Formula; Space group; Case; measured; Functional; Computed band gap [eV]
LiMn2Se4; Fd-3m; -; -; hybrid DFT (HSE06); 0.0
InTe; Fm-3m; at 1 GPa; InTe (I4/mcm) at ambient pressure: band gap 0.22 eV (polycrystal, optical absorption); PBE+D3; 0.0
Li2AgSbBr6; Fm-3m; -; -; DFT (r2SCAN); 1.0
AuIn3; I4/mmm; -; -; DFT (LDA); 0.0
HfO2; P42/nmc; +2.25% biaxial (001) strain at constant perpendicular cell length; unstrained HfO2 (phase not stated): band gap 5.68 eV (approximate value); HSE06@PBE; 6.3
ordered PbS0.5Se0.5; P2/m; +2% biaxial (010) strain at constant perpendicular cell length; unstrained PbS0.5Se0.5 (alloy, Fm-3m): band gap 0.33 eV (300 K); hybrid DFT (HSE06); 0.8
LaCuOSe; P4/nmm; +2% biaxial strain in the (001) plane; unstrained LaCuOSe (P4/nmm): band gap 2.8 eV (powder, diffuse reflectance absorption edge); r²SCANh; 2.6
ordered PbZr0.5Ti0.5O3; Pmm2; +2% axial strain along [001] at fixed cross-section; -; DFT-PBE; 2.4
Pt2PdIrSi4; Pm; -; -; DFT-PBE; 0.0
double perovskite Ba2MgWO6; -; +1.6% biaxial (001) strain at constant perpendicular cell length; -; HSE06@PBE; 4.6
ordered Ba0.5Ca0.5NbO3; P4/mmm; uniaxially strained by +2.25% along [100]; -; DFT-PBEsol; 0.0
CoPt2NiGe4; Pm; -; -; DFT (r2SCAN); 0.0